According to PBE, ordered Ge₀.₇₅Si₀.₂₅ (P4̄m2, #115) (+1.5% uniaxial strain along [100], other dimensions held) (remark: without LO-TO splitting) has a maximum zone-center phonon frequency (no LO-TO splitting) of 378 cm-1.
At the PBEsol level, Ba2SnRuO6 (Fm-3m) shows a c44 of 82.56 GPa, a maximum local spin moment of 1.084 μB, a Hill-averaged Poisson ratio of 0.255, a polycrystalline longitudinal elastic wave velocity vl of 6.159 km/s, a polycrystalline transverse sound velocity of 3.532 km/s and an elastic-constant Debye temperature TD of 492.4 K.
At the PBE+U level, Cs1 F7 Mn1 Sn1 (Cmcm, #63) shows a net magnetization of 0.00 μ_B/atom.
According to PBE, AgCu2Ge (Pm) (-4.5% uniaxial strain along [010]) has a DOS near EF (about ±0.2 eV) of 0.287 states/eV per atom and a uniaxial tensile stress (negative in compression) of -2.788 GPa.
At the LDA level, Cu1 F2 H2 Lu1 (R3m, #160) (remark: doubtful) shows a me* of 0.51 mₑ.
According to PET-OMAD-S (machine-learned potential), ordered Ta₀.₅Nb₀.₅P (P6̄, #174) has a V/N of 17.5 Å3/atom.
At the PBE level, rutile titanium dioxide (-1.2% biaxial strain in the (110) plane) shows an a-axis lattice constant of 4.628 Å, a c lattice constant of 2.930 Å, a crystallographic density Dx of 4.227 g/cm3, a ⟨dNN⟩ of 1.946 Å, a shortest Ti–X distance (X in the first shell) of 1.939 Å and a maximum distance from Ti to its first-shell neighbors of 2.007 Å. Experimentally, unstrained TiO2 (P42/mnm) has a = 4.594, c = 2.959 Å (diffraction). Experimentally, unstrained TiO2 (rutile, P42/mnm) has a density of 4.25 g/cm³.
At the LDA level, ordered Hf₀.₇₅Zr₀.₂₅O₂ (P4̄m2, #115) shows a calculated minimum direct band gap of 4.297 eV.
According to r2SCAN, Au1 In4 (Ccce, #68) has a DOS near EF (about ±0.2 eV) of 0.353 states/eV per atom.
At the LDA level, trigonal Se (P3221) (+1% biaxial strain in the (0001) plane) shows a calculated minimum direct band gap of 0.331 eV. In the lab, unstrained Se (P3221) shows a smallest direct gap of 1.95 eV (at an unstated temperature).
At the PBE level, Rb2SrBaBr6 (P21/c) shows a formation energy per atom of -2.11 eV per atom.
According to PBE+D3(BJ), W2O3Se3 (Cmm2) (at 2 GPa) has a volume change of -10.53 %.